Calculated properties

When Sn2HfNbO6 in Fm-3m is calculated with DFT-r2SCAN, the mean density of states in a window of roughly ±0.2 eV centred on EF is 0.440 states/eV per atom.
We ran GFN1-xTB (tight binding) on Al₂Ga₄NAs₅ in P3m1 and found that its compression modulus is 65 GPa.
We ran GW (G0W0 from PBE) on B₄N₃P in Cm and found that its calculated smallest direct gap is 3.101 eV.
When H₂CdO₂ in P3m1 is calculated with GW (G0W0 from PBE), the calculated smallest direct gap is 3.558 eV.
We ran DFT-PBEsol on Ga2Al2P3As in Amm2 (remark: without LO-TO splitting) and found that its highest Γ-point phonon frequency is 428 1/cm.
We ran MACE-MPA-0 (machine-learned potential) on YMnBi2 in I4/mmm (+4.5% biaxial strain in the (100) plane, other dimensions held) and found that its E_strain is 35.58 meV/atom and its mean in-plane stress (negative in compression) is 4.349 GPa.
When ordered In₀.₂Sc₀.₈N in I4/m is calculated with r2SCAN+D3(BJ)-ATM (remark: without LO-TO splitting), the highest Γ-point phonon frequency is 566 1/cm.
We ran HSE06@PBE on CaLiAgS₂ in I-4m2 and found that its calculated band gap is 1.62 eV.
We ran DFT-PBEsol on Pd6Ge2Si in P-6 and found that its density ρ is 10.34 g/cm^3, its mean NN distance is 2.477 Å, its cell length a is 6.603 Å, its cell length c is 3.454 Å and its average Pd-site bond length (first coordination sphere) is 2.736 Å.
When K₃TeF in Pm-3m (biaxially strained by +2.4% in the (001) plane) is calculated with GW (G0W0 from LDA), the calculated band gap is 3.71 eV.
When beta-molybdenum disilicide in P6₂22 (biaxially strained by +3% in the (0001) plane) is calculated with DFT-r2SCAN, the average volume per atom is 13.9 Å³ per atom. In the lab, unstrained MoSi2 (I4/mmm) shows a volume of 13.42 Å³/atom (diffraction).
When ordered Cd₀.₅Zn₀.₅S in P-4m2 (biaxially strained by +1.5% in the (001) plane) is calculated with Stillinger-Weber (force field), the E_strain is 3.858 meV/atom and the mean in-plane stress (negative in compression) is 1.833 GPa.
When Al₂Co₄NbTi in P-4m2 (biaxially strained by +0.5% in the (001) plane) is calculated with DFT-PBE (remark: doubtful: the average over energy may be far from the value at the Fermi level itself, and can even change the other way), the mean density of states in a window of roughly ±0.2 eV centred on EF is 0.916 states/eV per atom.
We ran PBE0@PBE on LuNaO₂ in R-3m and found that its calculated band gap is 6.36 eV.
When ordered Ge₀.₅Si₀.₅O₂ in Cmmm is calculated with DFT-PBEsol, the G_Hill is 166.5 GPa and the Young's modulus (Voigt–Reuss–Hill average) is 412.2 GPa.
We ran r2SCAN+D3(BJ) on tetragonal BiOBr in P4/nmm (+1.5% uniaxial strain along [100], other dimensions held) and found that its E_strain is 1.594 meV/atom and its longitudinal stress in uniaxial tension (+) or compression (−) is 1.820 GPa.